Simulation summary

According to GGA-PBE, cubic double perovskite strontium chromium rhenium oxide (-1.5% biaxial strain parallel to (111)) (remark: doubtful) has a density of states within about 0.2 eV of the Fermi level of 0.247 states/eV per atom, a spin polarisation near the Fermi level of -99.87 %, a largest spin moment on one atom of 2.299 μB, an energy relative to the unstrained cell of 5.565 meV/atom and a mean in-plane stress, positive in tension of -4.708 GPa.
At the GFN1-xTB (tight binding) level, TiN (titanium nitride) (pressurized to 12 GPa) shows a volume of 8.8 Å³ per atom. Measurements on TiN (Fm-3m) at ambient pressure find a volume of 9.51 Å³/atom (diffraction).
According to r²SCAN, alpha-cristobalite GeO2 (P41212) (remark: doubtful) has an energy relative to the P63/mmc structure of -118.4 meV/atom.
According to GGA-PBE, hexagonal Ba6SiN2Te (P-6m2, hexagonal) has a volume of 33.1 Å³ per atom.
According to GGA-PBE, In2Ga2AlN5 (C2221) has a hole mass (harmonic mean over directions) of 0.268 m_e.
At the revPBE level, wurtzite AlP (P63mc) (at 1.5 GPa) shows a theoretical smallest direct gap of 2.542 eV. When AlP (zincblende, F-43m) at ambient pressure is measured, the smallest direct gap is 3.63 eV (at zone centre, extrapolated to 0 K).
At the PET-OMat-S (machine-learned potential) level, a sheet of Sb2Te3 (+1% biaxial strain in its plane) (remark: without LO-TO splitting) shows a highest zone-center phonon frequency of 163 cm⁻¹.
At the PET-OMat-S+D3(BJ) (machine-learned potential) level, copper(I) bromide-IV (P4/nmm, tetragonal) (+0.75% biaxial strain parallel to (001)) shows a volume of 20.6 Å³ per atom. In experiments on unstrained CuBr (F-43m), the volume is 23.09 Å³/atom (diffraction).
According to LDA, monoclinic HfZrV2S8 (P2/m, monoclinic) (FM spin arrangement) has a net magnetic moment of 0.12 μB per atom.
According to PET-OMat-S (machine-learned potential), hexagonal NiAg (P-6m2, hexagonal) has an elastic constant C44 of 38.61 GPa.
According to GGA-PBE, tetragonal YSc2InN4 (I4/mmm, tetragonal) (remark: without LO-TO splitting) has a highest zone-center phonon frequency of 521 cm⁻¹.
At the GGA-PBEsol level, orthorhombic TiW (Cmmm, orthorhombic) (+1% biaxial strain parallel to (001)) (remark: without LO-TO splitting) shows a highest zone-center phonon frequency of 234 cm⁻¹.